First-principles data

Within sX-LDA, a (100)-cut slab of TlHF2 (roughly 9 angstroms thick, using the ordered phase's crystallographic axes, outermost fluorine atoms replaced by bromine) is found to have a calculated VBM–CBM gap of 2.8 eV.

Within HSE, Rb2TeBr2Cl2I2 (C2/m, No. 12) is found to have a calculated VBM–CBM gap of 2.6 eV.

A (110) slab of PtPd8As2 (C2/m, No. 12) (film 3.8 angstroms in thickness) was studied in HSE, where its calculated VBM–CBM gap equals 0.0 eV.

Experiment gives GaSb (zinc blende, F-43m) a band gap of 0.81 eV (0 K, low-temperature photoluminescence). gallium antimonide (R-3m, No. 166) was studied in HSE, where its calculated VBM–CBM gap equals 0.5 eV.

ordered PdSe0.25S1.75 (P3m1, No. 156) was studied in HSE03, where its calculated VBM–CBM gap equals 0.0 eV.

A (010) slab of Cu2AsSe2S (Cmc21, No. 36) (film 7.3 angstroms in thickness) was studied in DFT-LDA, where its calculated VBM–CBM gap equals 0.0 eV.

Within HISS, a (100) slab of perovskite YGaO3 (film 8.3 angstroms in thickness) is found to have a calculated VBM–CBM gap of 5.0 eV.

In experiments on CdAs2 (tetragonal, I4122), the band gap is 1.0 eV. cadmium diarsenide (P21/c, No. 14) was studied in HSE12s, where its calculated VBM–CBM gap equals 0.6 eV.

Measurements on Cu0.75Ni0.25 (alloy, Fm-3m) find a band gap of 0 eV (metallic, no gap). NiCu3 (I4/mmm) was studied in HSE, where its calculated VBM–CBM gap equals 0.0 eV.

A (001) slab of Pt7Ag5 (C2/m, No. 12) (film 13.7 angstroms in thickness) was studied in GGA-PBEsol, where its calculated VBM–CBM gap equals 0.0 eV.

Mg3Zn3B2N6 (I4mm, No. 107) was studied in DFT-LDA, where its calculated VBM–CBM gap equals 0.0 eV.

Within HSE, a (010) slab of IrPdSi2 (P21/m, No. 11) (film 3.5 angstroms in thickness) is found to have a calculated VBM–CBM gap of 0.0 eV.

Sc3Ga (Pm-3m, No. 221) was studied in HSE, where its calculated VBM–CBM gap equals 0.0 eV.

The (110) surface of Mg3ScNi4 (P4/mmm) (8.7 Å film) was studied in r2SCAN+rVV10, where its calculated VBM–CBM gap equals 0.0 eV.

Within GGA-PBEsol, a (001) slab of WIr2Al8 (Immm, No. 71) (film 16.5 angstroms in thickness) is found to have a calculated VBM–CBM gap of 0.0 eV.

Within r2SCAN+rVV10, a sheet of ZrSnTe4 is found to have a calculated VBM–CBM gap of 0.0 eV.

YAuIn (P-62m, No. 189) was studied in HSE, where its calculated VBM–CBM gap equals 0.0 eV.

Within OFR2, Au2N4TeSe (P1, No. 1) is found to have a calculated VBM–CBM gap of 1.1 eV.

A two-dimensional structure of ordered HfS1.5Te0.5 (C2/m, No. 12) (number of layers: 4) was studied in HISS+SOC, where its calculated VBM–CBM gap equals 0.7 eV.

Within GGA-PBEsol, a (10-10) slab of BaCu4As2 (R-3m, No. 166) (film 6.0 angstroms in thickness) is found to have a calculated VBM–CBM gap of 0.0 eV.

LiCu3 (R-3m, No. 166) was studied in GAM, where its calculated VBM–CBM gap equals 0.0 eV.

Within r²SCAN, a (100) slab of Fe2Co2Ni (I4mm, No. 107) (film 6.1 angstroms in thickness) is found to have a calculated VBM–CBM gap of 0.0 eV.

A (110)-cut slab of PtAu3 (around 8 Å thick, {100} surface in the parent cubic setting, substitutional Fe on the outermost Au sites) was studied in DFT-LDA, where its calculated VBM–CBM gap equals 0.0 eV.

Within N12, the (001) surface of Na4UO5 (I4/m) (9.2 Å film) is found to have a calculated VBM–CBM gap of 1.8 eV.

A (010) slab of La3FeAu (C2/m, No. 12) (film 7.7 angstroms in thickness) was studied in HISS, where its calculated VBM–CBM gap equals 0.0 eV.

Measurements on Ti3N4 (phase not stated) find an optical gap of 0.93 eV. Within v2-sregTM, titanium(IV) nitride (Pnma, No. 62) is found to have a calculated VBM–CBM gap of 0.3 eV.

Within r2SCAN+rVV10, Sr2Sc2Ag2Te3Se3 (Amm2) is found to have a calculated VBM–CBM gap of 0.9 eV.

Within rev-vdW-DF2, a (100) slab of IrBiSb (P21/c, No. 14) (film 18.3 angstroms in thickness) is found to have a calculated VBM–CBM gap of 0.0 eV.

A (010) slab of Nb2IrPdSi2 (Pmc21, No. 26) (film 14.6 angstroms in thickness) was studied in DFT-LDA, where its calculated VBM–CBM gap equals 0.0 eV.

Within HSE, the (001) surface of Y5GeTe4 (I4/m) (6.0 Å film) is found to have a calculated VBM–CBM gap of 0.0 eV.

Within HSEsol, TaPd5Zn4 (P4/mmm, No. 123) is found to have a calculated VBM–CBM gap of 0.0 eV.

Experiment gives bulk RbSb (P212121) a band gap of 0.88 eV. Within TM, a (001) slab of RbSb (P212121, No. 19) (film 6.4 angstroms in thickness) is found to have a calculated VBM–CBM gap of 1.0 eV.